Simulation summary

Task: estimate the LDA result for a neutral Hf vacancy (next to 5 S and 1 Se) in a sheet of Hf2S3Se (36-atom cell, from the pure elements) (remark: doubtful: it includes the strain energy of another functional's geometry).
Answer: energy of formation 6.69 eV

Task: estimate the GGA-PBEsol result for a (11$\bar{2}$0) slab of gadolinium oxyselenide in P$\bar{3}$m1, No. 164 (7.7-Å-thick slab).
Answer: average nearest-neighbor distance 2.338 Å, film thickness t from the outermost nuclear positions 6.171 Å and shortest interatomic distance d$_{min}$ 2.177 Å

Q: What does AM05 give for HgCd$_{4}$MgSe$_{3}$S$_{3}$ in Cm, No. 8?
A: The conduction-band effective mass is 0.10 m_e.

Task: estimate the GGA-PBEsol result for AlV in P4/mmm, No. 123.
Answer: density of states within about 0.2 eV of the Fermi energy 0.730 states/eV per atom and average Fermi velocity 3.544 10⁵ m/s

Task: estimate the r²SCAN result for TaNb5CN2 in Cm.
Answer: density ρ 9.287 g/cm^3, average nearest-neighbor distance 2.165 Å, unit-cell parameter a 5.344 Å, b 9.236 Å, c lattice constant 4.966 Å and β (conventional cell) 90.09 °

Q: What does GGA-PBEsol give for a (100) film of Ni2GeSi (about 9 Å thick, with Ti for the outermost Ge)?
A: The work function is 3.79 eV.

Q: What does RPBE give for a mercury-for-lanthanum substitution (Hg$_{\mathrm{La}}$) in LaAuO$_{2}$ in P6$_{3}$/mmc, No. 194 (site fraction 1/8) (remark: doubtful: a missing or small moment may come from starting with too little spin, or none)?
A: The total magnetization of the cell is 0.000 μ_B and the max. atomic spin moment m$_{s}$ is 0.000 μ_B.

Q: What does GGA-PBE give for Pt2CdSn in P-6m2?
A: The bulk modulus B$_{0}$ is 114 GPa.

Q: What does GGA-PBE give for a neutral Ge-on-Si antisite (site 2 of 2) in GeSi3O8 in Cmmm (24-atom cell)?
A: The average outward movement of the atoms coordinating the defect site is 0.066 Å and the max. displacement of host atoms is 0.084 Å.

Q: What does GGA-PBE give for a vanadium-for-molybdenum substitution (site 1 of 2) in molybdenum mononitride in P6$_{3}$/mmc, No. 194 (site fraction 1/16)?
A: The density of states within about 0.4 eV of the Fermi energy is 0.409 states/eV per atom.

Task: estimate the PET-OMAD-S (machine-learned potential) result for the (100) surface of MgZnHgTe3 in Imm2 (6.7 Å film).
Answer: surface energy 0.28 J m⁻²

Q: What does PET-OMat-S+D3(BJ) (machine-learned potential) give for the neutral sulfur vacancy (V$_{\mathrm{S}}$) in 2H-molybdenum disulfide (24-atom simulation cell, S-rich chemical potentials)?
A: The energy of formation is 3.39 eV.

Task: estimate the GGA-PBEsol result for a tin-for-tantalum substitution (Sn$_{\mathrm{Ta}}$) (site 2 of 2) in NbTa$_{3}$C$_{4}$ in Cmmm, No. 65 (site fraction 1/12).
Answer: density of states within about 0.4 eV of the Fermi energy 0.325 states/eV per atom

Q: What does HSE06@PBE give for N substituting for O (3-fold site) in Rb2Al2As2O7 in Imm2 (14.3% N)?
A: The theoretical electronic gap between occupied and empty levels is 2.409 eV and the total magnetization of the cell is 1 μ_B.

Q: What does PBE+D3(BJ) give for neutral antisite tellurium on the selenium sublattice (Te$_{\mathrm{Se}}$) (site 1 of 3) in Mo$_{4}$S$_{3}$Se$_{3}$Te$_{2}$ in P3m1, No. 156 (36-atom supercell, elemental reference states)?
A: The energy of formation is 0.70 eV.

Task: estimate the r²SCAN result for an arsenic-for-selenium substitution (As$_{\mathrm{Se}}$) in Sn$_{2}$S$_{3}$Se in Imm2, No. 44 (site fraction 1/4).
Answer: substitution energy E$_{sub}$ 1.73 eV

Task: estimate the GGA-PBEsol result for NbTaN$_{2}$ in P$\bar{6}$m2, No. 187.
Answer: density of states within about 0.2 eV of the Fermi energy 0.189 states/eV per atom, average Fermi velocity 4.602 10⁵ m/s, Hill shear modulus 221.3 GPa, Young's modulus (Voigt–Reuss–Hill average) 549.3 GPa, c$_{11}$ 651.5 GPa and c$_{12}$ 230.0 GPa

Task: estimate the GGA-PBEsol result for Hf3Zr3C5N in P31m.
Answer: heat of formation -0.98 eV atom⁻¹

Q: What does PBE+D3 give for a (100) film of Ga4AlP5 (about 9 Å thick ({310} on the underlying cubic axes), with In for the outermost Ga)?
A: The CBM depth below vacuum is 3.12 eV.

Q: What does SevenNet-l3i5 (machine-learned potential) give for AlGaSb$_{2}$ in Pmc2$_{1}$, No. 26?
A: The atomic volume is 30.0 Å^3/atom.

Task: estimate the HSE result for a neutral argon interstitial defect (Ar$_{\mathrm{i}}$) in Hg$_{3}$Cd$_{2}$ZnS$_{3}$Te$_{3}$ in Cm, No. 8 (calculated in a cell of 36 atoms).
Answer: theoretical largest gap near E$_{F}$ 0.791 eV and theoretical electronic gap between occupied and empty levels 0.791 eV

Q: What does MACE-MPA-0 (machine-learned potential) give for a neutral carbon interstitial defect (C$_{\mathrm{i}}$) in Cu$_{4}$Hf$_{3}$Ge$_{2}$ in P$\bar{6}$2m, No. 189 (27-atom supercell, elemental reference states)?
A: The energy of formation is 0.30 eV.

Q: What does PET-OMat-S (machine-learned potential) give for Cd3SSeTe in P3m1, trigonal?
A: The c$_{44}$ is 10.66 GPa and the Poisson's ratio ν$_{H}$ in the Hill approximation is 0.355.

Q: What does GGA-PBEsol give for lithium cobalt phosphate in I$\bar{4}$, No. 82?
A: The total magnetic moment per atom is 0.43 μB per atom.
In experiments on LiCoPO4 (olivine, orthorhombic, Pnma), the saturation moment per atom is 0.5143 μB (along b, pulsed-field magnetization).